First-principles data

At the r2SCAN+rVV10 level, Pd2Cu5 in C2/c shows a mass density of 10.17 g/cc, a ΔE vs. competing phases of 26 meV/atom, an E_coh of 4.30 eV per atom and a N(EF) of 0.31 per eV per atom.

At the r2SCAN level, T2-phase Ta5GeB2 shows a calculated bandgap energy of 0.00 eV.

At the r2SCAN level, GdMg3Ni8 in R3m shows a mass density of 7.20 g/cc, a ΔE vs. competing phases of 15 meV/atom, an E_coh of 4.09 eV per atom and a N(EF) of 0.85 per eV per atom.

According to r2SCAN+rVV10, Ni2In9 in P6/mmm has a bulk modulus K of 55 GPa.

At the HSE06+D3 level, LaGaTe2 in P2_1/m shows a formation energy of -1.30 eV per atom.

At the r2SCAN+rVV10 level, LaAg3Sn2 in C2/m shows a formation energy of -0.38 eV per atom.

According to LDA, Sr8HgBi5 in I-4 has a mass density of 6.67 g/cc, a ΔE vs. competing phases of 33 meV/atom and a N(EF) of 0.67 per eV per atom.

According to G0W0 with spin-orbit coupling, SrTi2O5 in Pmmn has a calculated bandgap energy of 5.61 eV.

At the r2SCAN+U level, SmCrO3 in Pnma shows an atomic volume of 11.3 Å3/atom. When SmCrO3 (Pm-3m) is measured, the volume is 11.50 Å³/atom (diffraction).

According to HSE06, as a correction to r2SCAN+rVV10, the (0001) surface of barium aluminate (BaAl2O4) in P6_322 (remark: from the mean of two faces 1.0 eV apart; about 0.4 eV more on a face of like energy) has an ionization energy (HSE06) of 6.60 eV and an EA (HSE06) of 0.97 eV.

At the r2SCAN level, cubic perovskite calcium zirconate shows an atomic volume of 13.9 Å3/atom. Experimentally, CaZrO3 (Pm-3m) has a volume of 12.99 Å³/atom (diffraction).

According to RPBE, the (001) surface of HfVAs in I4/mmm has a carbon adsorption energy calculated with the RPBE functional of 3.32 eV.

At the HSE06 level, Nd4O4S3 in Amm2 shows a HSE06 frequency of the strongest IR mode of 343 1/cm, a HSE06 integrated intensity of the strongest infrared band of 2063 km/mol per formula unit, a volume-normalized sum of all IR mode intensities calculated with HSE06 of 37.31 km/mol per Å³, a relative contribution of the most intense peak to the total infrared intensity at the HSE06 level of 27 % and an ω_max(Γ) in HSE06 without LO-TO splitting of 537 1/cm.

According to r2SCAN, NdNiGa in Pnma has an atomic volume of 18.9 Å3/atom.

According to HSEsol, BiIn8Ga16Al7O48 in C2 has a formation energy of -2.15 eV per atom.

According to r2SCAN, Ti2Pd9Bi(001) surface in P4/mmm has an E_surf of 1.03 J m⁻².